cubic MgSc₂Al (Fm-3m) | GGA-PBEsol | cell volume per atom: 20.3 Å3/atom
cubic SrSnO₃ (Pm-3m) | GGA-PBEsol | cell volume per atom: 13.9 Å3/atom [experimental value: SrSnO3 (Pnma): volume 13.13 Å³/atom (diffraction)]
orthorhombic Pb₃HfTi₂O₉ (Cmmm), under an applied pressure of 8 GPa | r²SCAN | cell volume per atom: 12.3 Å3/atom
tetragonal SrFePbBi (I4/mmm) | MACE-MPA-0 (machine-learned potential) (remark: not the ground state) | cell volume per atom: 28.3 Å3/atom
orthorhombic Cs₂SnBr₃I₃ (Fmm2) | GGA-PBE | cell volume per atom: 44.5 Å3/atom
rhombohedral GaN (R-3m) | LDA | cell volume per atom: 11.5 Å3/atom [experimental value: GaN (P63mc): volume 11.52 Å³/atom (diffraction)]
Zn5S3SeTe (Imm2) | PET-OMAD-S (machine-learned potential) | cell volume per atom: 21.4 Å3/atom
orthorhombic HfCrSi (Pnma) | GGA-PBE | cell volume per atom: 15.2 Å3/atom
tetragonal Co₂NiSi₆ (I4/mmm), -0.8% equibiaxial strain in (110) | vdW-DF2 | cell volume per atom: 14.0 Å3/atom
LaRu3Si2 (P6/mmm), -3% uniaxial strain along [0001] | r2SCAN+SOC (remark: doubtful: it relaxed to a cell whose proportions differ from the given one's by over 8%) | cell volume per atom: 16.5 Å3/atom [experimental value: unstrained LaRu3Si2 (P63/m): volume 16.55 Å³/atom (diffraction)]
orthorhombic Fe₃C (Pnma) | MACE-MPA-0 (machine-learned potential) | cell volume per atom: 9.5 Å3/atom [experimental value: volume 9.66 Å³/atom (40 K, diffraction)]
cubic LiPt₂ (Fd-3m) | GGA-PBE | cell volume per atom: 17.1 Å3/atom [experimental value: volume 18.29 Å³/atom (diffraction)]
monoclinic Sc₃In₃AlN₇ (Cm), +3% equibiaxial strain in (001) | GGA-PBEsol | cell volume per atom: 11.9 Å3/atom
CuAu-ordered Ga2AsP (P-4m2) | SevenNet-l3i5 (machine-learned potential) | cell volume per atom: 22.1 Å3/atom
Bi (Im-3m) | GGA-PBEsol | cell volume per atom: 30.0 Å3/atom [experimental value: Bi (R-3m): volume 35.38 Å³/atom (diffraction)]
zinc-blende SnS | RPBE | cell volume per atom: 36.2 Å3/atom [experimental value: SnS (Pnma): volume 24.19 Å³/atom (diffraction)]
beta-NaFeO2-type ZnGeN₂, +4.5% equibiaxial strain in (001) | LDA | cell volume per atom: 11.9 Å3/atom [experimental value: unstrained ZnGeN2 (Pna21): volume 11.40 Å³/atom (diffraction)]
trigonal SnTi₃O₈ (P3m1) | LDA | cell volume per atom: 24.9 Å3/atom
zinc-blende CdS (F-43m) | PET-OMAD-S+D3(BJ) (machine-learned potential) | cell volume per atom: 24.0 Å3/atom [experimental value: volume 24.81 Å³/atom (diffraction)]
monoclinic Pt₄SiGe₃ (Pm), +1% equibiaxial strain in (100) | PET-MAD-S 1.6 (machine-learned potential) | cell volume per atom: 16.3 Å3/atom
tetragonal HfO₂, under an applied pressure of 8 GPa | MACE-MPA-0 (machine-learned potential) | cell volume per atom: 10.8 Å3/atom [experimental value: HfO2 (P21/c) at ambient pressure: volume 11.53 Å³/atom (diffraction)]
monoclinic CaHfTa₂O₈ (P2), uniaxial strain ε = -1.6% along [001] | GGA-PBE | cell volume per atom: 12.7 Å3/atom
Hf2SnSiO8 (I-4m2) | PET-OMAD-S (machine-learned potential) | cell volume per atom: 11.8 Å3/atom
cubic ZrPtGe (F-43m) | GGA-PBEsol | cell volume per atom: 19.2 Å3/atom [experimental value: ZrPtGe (Pnma): volume 16.91 Å³/atom (295 K, diffraction)]
beta-Sb₂Te₃, under an applied pressure of 2 GPa | PBE+D3(BJ) | cell volume per atom: 29.3 Å3/atom [experimental value: Sb2Te3 (R-3m) at ambient pressure: volume 31.97 Å³/atom (302 K, diffraction)]
cubic In₃GaP₄ (P-43m) | r²SCAN | cell volume per atom: 24.3 Å3/atom
orthorhombic SnGeTe₂ (Imma) | GGA-PBEsol | cell volume per atom: 28.5 Å3/atom
NaTaSO2 (P4/mmm) | r²SCAN | cell volume per atom: 15.3 Å3/atom
orthorhombic CsPbSnCl₅ (Fmmm) | LDA | cell volume per atom: 27.5 Å3/atom
monoclinic NiAg₂Hg (C2/m), -0.8% equibiaxial strain in (100) | GGA-PBE | cell volume per atom: 16.9 Å3/atom
hexagonal MgSiN₂ (P-6m2) | PBE+D3(BJ) | cell volume per atom: 12.9 Å3/atom
orthorhombic Ca₂AgSn (Amm2) | GGA-PBE | cell volume per atom: 29.1 Å3/atom